kesterite-type Cu2ZnGeSe4: calculated and measured properties

Lattice constant c
- experiment: 11.043 Å (295 K, neutron powder Rietveld refinement)
- experiment: 11.04 Å (powder XRD)
- calculated, optB86b-vdW: 11.16 Å
- calculated, optB88-vdW: 11.24 Å
- calculated, DFT (PBEsol): 11.08 Å
- calculated, vdW-DF2: 11.65 Å
- calculated, DFT (LDA): 10.95 Å
- calculated, DFT (PBE): 11.27 Å
- calculated, PBE0: 11.11 Å
- calculated, hybrid DFT (HSE06): 11.12 Å
- calculated, DFT (r2SCAN): 11.11 Å
- calculated, MS2: 11.07 Å
- calculated, rev-vdW-DF2: 11.18 Å
- calculated, r2SCAN+rVV10: 11.06 Å
- calculated, SCAN: 11.09 Å
- calculated, AM05: 11.08 Å

Lattice constant a
- experiment: 5.603 Å (kesterite)
- experiment: 5.607 Å (powder XRD)
- calculated, OFR2: 5.559 Å
- calculated, DFT (LDA): 5.499 Å
- calculated, rev-vdW-DF2: 5.637 Å
- calculated, PBE0: 5.639 Å
- calculated, optB88-vdW: 5.669 Å
- calculated, DFT (PBEsol): 5.572 Å
- calculated, MS2: 5.574 Å
- calculated, DFT (PBE): 5.663 Å
- calculated, hybrid DFT (HSE06): 5.639 Å
- calculated, vdW-DF2: 5.862 Å
- calculated, BEEF-vdW: 5.726 Å
- calculated, B3LYP: 5.743 Å
- calculated, rVV10: 5.709 Å
- calculated, DFT (r2SCAN): 5.599 Å

Band gap
- experiment: 1.38 eV (powder, diffuse reflectance)
- calculated, HLE17, on the r2SCAN structure: 0.44 eV
- calculated, r2SCAN+D4: 0.35 eV
- calculated, DFT (LDA): 0.00 eV
- calculated, B1WC: 1.10 eV
- calculated, LAK: 0.40 eV
- calculated, DFT (PBE): 0.00 eV
- calculated, vdW-DF3-opt2: 0.00 eV
- calculated, vdW-DF2: 0.00 eV
- calculated, PBEsol with ACBN0's U's, on the r2SCAN structure: 0.50 eV
- calculated, optB88-vdW: 0.00 eV
- calculated, DFT (r2SCAN): 0.31 eV
- calculated, hybrid DFT (HSE06): 1.09 eV
- calculated, r2SCAN's gap plus its shift to 300 K, by r2SCAN's harmonic phonons, and in part a learned potential's expansion of a structure that it relaxed and DFT didn't, on the r2SCAN structure: 0.25 eV
- calculated, DFT (PBEsol): 0.00 eV